GdCuO3 [R-3c] was studied in OFR2, where its density of states within about 0.2 eV of the Fermi energy equals 0.243 states/eV per atom, its spin polarisation in the vicinity of the Fermi level equals -2.08 % and its max. atomic spin moment ms equals 6.652 μB.

Within HSE06, B2 PdAl [Pm-3m] (-0.8% biaxial strain in the (001) plane) is found to have a density of states within about 0.2 eV of the Fermi energy of 0.258 states/eV per atom and an average band velocity magnitude at EF of 12.75 10⁵ m/s.

Within PBEsol, ScIrPdB2 [I-4m2] is found to have a lowest zone-center optical phonon frequency (negative if imaginary) of 125.9 cm⁻¹.

Within LDA+U, monoclinic CaCoO8S2 [No. 12] (spins parallel) is found to have a magnetic moment per atom of 0.25 μB/atom.

Within HSE06+D3, SbGaCl6 [C2] is found to have a calculated Eg of 3.91 eV.

orthorhombic Au2GaMg2 [No. 71] was studied in LDA, where its density of states within about 0.2 eV of the Fermi energy equals 0.276 states/eV per atom.

Within PBEsol, Sc8Ge2N2Se3S [C2/m] is found to have a calculated Eg of 0.00 eV.

Within rVV10, triclinic C10H6Cl2N2S2 [No. 2] (at 3 GPa) is found to have a harmonic mean of the directional hole effective masses of 3.806 m_0.

Within rev-vdW-DF2, orthorhombic CSe [No. 62] is found to have a calculated min. direct gap of 2.189 eV.

tetragonal CoMoSi [No. 129] was studied in r2SCAN-L, where its density of states within about 0.2 eV of the Fermi energy equals 0.620 states/eV per atom and its energy per atom referenced to the Pnma structure equals 70.93 meV per atom.

MgScPt4Ga2 [Amm2] was studied in PBEsol, where its density of states within about 0.2 eV of the Fermi energy equals 0.353 states/eV per atom.

trigonal Hg2Mg2SSe3 [No. 156] was studied in MACE-MPA-0 (machine-learned potential), where its V/N equals 28.1 Å³/atom.

Within EAM (force field), monoclinic Co3Pt7 [No. 12] (remark: without LO-TO splitting) is found to have a highest phonon wavenumber at q = 0 (without LO–TO splitting) of 220 cm⁻¹.

Within HSE06, cubic Ir2U [No. 227] is found to have a calculated Eg of 0.00 eV. When Ir2U (Fd-3m) is measured, the band gap is 0 eV (a metal, no gap).

YBO2Se [Cmc21] (+2.4% uniaxial strain along [010]) was studied in HSE06 (remark: doubtful), where its harmonic mean of the directional hole effective masses equals 0.683 m_0.

rhombohedral Ag4CaP2 [No. 166] was studied in PBEsol+D3(BJ), where its density of states within about 0.2 eV of the Fermi energy equals 0.112 states/eV per atom.

Within r2SCAN, orthorhombic Co3Y4Zn [No. 25] (+1% biaxial strain in the (010) plane) (remark: doubtful: it relaxed to a cell whose proportions differ from the given one's by over 8%) is found to have a density of states within about 0.2 eV of the Fermi energy of 0.690 states/eV per atom, a spin polarisation in the vicinity of the Fermi level of -25.06 %, a max. atomic spin moment ms of 1.602 μB, an E_strain of 1.314 meV per atom and a mean in-plane stress (negative in compression) of 0.927 GPa.

Within vdW-DF-C09, tetragonal AuGaGeSe4 [No. 82] is found to have a lowest zone-center optical phonon frequency (negative if imaginary) of 40.67 cm⁻¹.

Mn2Ga5 [P4/mbm] (at 6 GPa) was studied in LDA, where its density of states within about 0.4 eV of the Fermi energy equals 0.515 states/eV per atom, its spin polarisation in the vicinity of the Fermi level equals -17.85 % and its max. atomic spin moment ms equals 1.829 μB. As measured, Mn2Ga5 (P4/mbm) at ambient pressure has an ordered moment of 1.777 μB (for Mn, neutron diffraction).

tetragonal manganese distannide (MnSn2) [No. 140] (+0.8% uniaxial strain along [001]) was studied in PBEsol, where its density of states within about 0.2 eV of the Fermi energy equals 0.544 states/eV per atom, its spin polarisation in the vicinity of the Fermi level equals -32.50 %, its max. atomic spin moment ms equals 2.239 μB, its MCA energy (positive for easy-axis anisotropy) equals -0.152 meV per atom, its magnetocrystalline anisotropy energy density (positive for an easy axis) equals -1.294 MJ/m³ and its μ_orb of the most magnetic element equals 0.035 μB. Measurements on unstrained MnSn2 (CuAl2 (C16) type, I4/mcm) find an ordered moment of 2.36 μB (for Mn, 77 K, neutron diffraction).

Within PBEsol, tetragonal AsCaCuF [No. 129] (-1% uniaxial strain along [100]) is found to have a calculated Eg of 0.00 eV.

Within r2SCAN, trigonal Ag4Bi2CsLi [No. 156] is found to have an E_f of -0.12 eV/atom.

Within r2SCAN, trigonal Cu3Lu3S5Se [No. 157] (+3% shear strain between [1-100] and [11-20]) (remark: doubtful) is found to have a conduction-band effective mass of 0.69 m_0.

Within r2SCAN, CsRbAg2Br6 [P4/mmm] (P4/mmm order with 67% unlike pairs) (remark: doubtful: the cells may differ in a second way, such as a distortion that only some of them made, so their differences needn't come from the stated change) is found to have a density of states within about 0.4 eV of the Fermi energy of 0.273 states/eV per atom and an E − E(I-4m2 ordering) of 0.834 meV per atom.